Computed values

Within r2SCAN, V4Mo2In3C3 (C2/c, No. 15) is found to have a volume per atom of 14 A^3/atom. Within r2SCAN, Ni4Cu4Zn (I4/mmm, No. 139) is found to have a volume per atom of 11 A^3/atom. Within r2SCAN, MgPd12In3 (P4/mmm) is found to have a volume per atom of 16 A^3/atom. When Ag3PO4 (P-43n) is measured, the volume is 13.68 Å³/atom (diffraction). Ag3PO4 (Pmn21, No. 31) was studied in r2SCAN, where its volume per atom equals 14 A^3/atom. In experiments on C3H6N4O3 (C2/c), the volume is 8.67 Å³/atom (diffraction). C3H6N4O3 (C2/c, No. 15) was studied in r²SCAN+rVV10, where its volume per atom equals 8 A^3/atom. Y2PtCuAl4 (Amm2, No. 38) was studied in r2SCAN, where its volume per atom equals 18 A^3/atom. FeCo2SnN (P4/mmm, No. 123) was studied in r2SCAN, where its volume per atom equals 11 A^3/atom. Within r2SCAN, Ta4NbRu3 (P4/mmm, No. 123) is found to have a volume per atom of 16 A^3/atom. Cr2TcAsO6 (P1) was studied in r²SCAN+U, where its volume per atom equals 11 A^3/atom. MgCd2TeO6 (P21/c) was studied in r2SCAN, where its volume per atom equals 11 A^3/atom. Within r²SCAN+rVV10, SrAg2SeS (I4cm, No. 108) is found to have a volume per atom of 25 A^3/atom. Within r²SCAN+U, LiBiCu2O4 (P4/nmm, No. 129) is found to have a volume per atom of 13 A^3/atom. Within r²SCAN+U, NiPtRhO6 (P-31c) is found to have a volume per atom of 11 A^3/atom. La6CoSn2S14 (P3, No. 143) was studied in r2SCAN, where its volume per atom equals 24 A^3/atom. Within r2SCAN, Sc2AgIn (Fm-3m, No. 225) is found to have a volume per atom of 21 A^3/atom. Within r2SCAN, CaAu2Zn2Ga2 (R-3m, No. 166) is found to have a volume per atom of 19 A^3/atom.